Q: What does r2SCAN+rVV10 give for V2O5 (P21/c)?
A: The theoretical E_gap is 2.39 eV.
Measurements on V2O5 (Pmmn) find an optical gap of 2.31 eV (powder, diffuse reflectance).